21R-SiC, under uniaxial strain of +1% in the [0001] direction by MEAM (force field) -> cell volume per atom 10 Å3/atom [experiment: unstrained SiC (P3m1): volume 10.33 Å³/atom (diffraction)]